Crystal; Symmetry; Case; experiment; Functional; Remark; Result
BaSnS2; P21/c; -; band gap = 2.4 eV (monoclinic); HSE06@PBE; -; "theoretical widest gap in the density of states around EF 2.197 eV; theoretical HOMO-LUMO gap 2.197 eV"
wurtzite CdS; P63mc; Bi substituting for S, 1 in 18; undoped CdS (greenockite, P63mc): band gap = 2.4 eV; PBE0; doubtful; theoretical widest gap in the density of states around EF 1.210 eV
ordered MgS0.5Se0.5; Cm; neutral vacancy on the Se sublattice (site 2 of 3), cell size N_atoms = 36; -; HSE06@PBE; -; "theoretical widest gap in the density of states around EF 2.473 eV; theoretical HOMO-LUMO gap 2.473 eV"
aluminum oxide; R3m; Al-site Pb (6-fold site), site fraction 1/14; undoped Al2O3 (R-3c): band gap = 9.0 eV; LDA; -; "theoretical widest gap in the density of states around EF 2.151 eV; theoretical HOMO-LUMO gap 0.000 eV"
B2SbAs; R3m; neutral vacancy on the B sublattice (next to 3 As and 1 Sb), cell size N_atoms = 32; -; LAK; -; "theoretical widest gap in the density of states around EF 0.726 eV; theoretical HOMO-LUMO gap 0.000 eV"
WMoSe3Te; P3m1; W-site Ta, site fraction 1/4; -; r2SCAN+rVV10; -; "theoretical widest gap in the density of states around EF 0.631 eV; theoretical HOMO-LUMO gap 0.000 eV"
magnesium silicon nitride; P3m1; N-site C (4-fold site), site fraction 1/18; undoped MgSiN2 (Pna21): band gap = 5.6 eV (X-ray emission and absorption); HSE06; doubtful; theoretical widest gap in the density of states around EF 0.898 eV
copper chromium disulfide; R3m; Cr-site Ni, site fraction 1/7; CuCrS2 (R3m): band gap = 0.83 eV (nanostructure, UV-vis-NIR absorption); r2SCANh; doubtful: the moment doesn't fit the electron count, so bands are partly filled on this k-mesh; "theoretical widest gap in the density of states around EF 1.016 eV; theoretical HOMO-LUMO gap 0.000 eV; net spin magnetic moment per cell 19.5 μB; largest atomic spin magnetic moment 3.097 μB"
ordered Mg2Si0.5Ge0.5; R-3m; neutral Ge-on-Si antisite, 24-atom supercell under +1.6% (0001) biaxial strain ({111} of the parent cubic lattice); -; HSE06; -; "theoretical widest gap in the density of states around EF 0.410 eV; theoretical HOMO-LUMO gap 0.410 eV"
cubic lithium bismuthide; -; Bi-site S, site fraction 1/8; undoped Li3Bi (Fm-3m): band gap = 0.7 eV (thermal gap); PBEsol; -; "theoretical widest gap in the density of states around EF 0.322 eV; theoretical HOMO-LUMO gap 0.000 eV"
InVC2; R3m; neutral F at an interstitial site, cell size N_atoms = 28; -; PBEsol; -; "theoretical widest gap in the density of states around EF 0.810 eV; theoretical HOMO-LUMO gap 0.000 eV"
WSSe; P-6m2; -; WSSe (P3m1): optical gap = 1.89 eV (film, 1 layer, 4 K, reflectance contrast and photoluminescence); r2SCAN+D3(BJ); -; "theoretical widest gap in the density of states around EF 0.827 eV; theoretical HOMO-LUMO gap 0.827 eV"
HfZr3O8; Amm2; neutral O vacancy (site 4 of 6), 24-atom cell; -; RPBE; -; "theoretical widest gap in the density of states around EF 2.800 eV; theoretical HOMO-LUMO gap 1.100 eV"
SiGe; Cm; Sb substituting for Ge (site 2 of 7), 1 in 21; Si0.5Ge0.5 (alloy, amorphous): optical gap = 1.45 eV (film, hydrogenated a-Si,Ge:H, about 50 at.% Ge, glow discharge, Tauc plot); PW91; -; "theoretical widest gap in the density of states around EF 0.237 eV; theoretical HOMO-LUMO gap 0.000 eV"
strontium hydride bromide; P4/nmm; Br-site S, site fraction 1/16; -; HSE06+D3(BJ); -; "theoretical widest gap in the density of states around EF 3.040 eV; theoretical HOMO-LUMO gap 1.684 eV; net spin magnetic moment per cell 1 μB; largest atomic spin magnetic moment 0.452 μB"
ordered MoSe1.75Te0.25; P3m1; neutral Te-on-Se antisite (site 1 of 7), cell size N_atoms = 36; -; PBE+D3(BJ); -; "theoretical widest gap in the density of states around EF 0.404 eV; theoretical HOMO-LUMO gap 0.404 eV"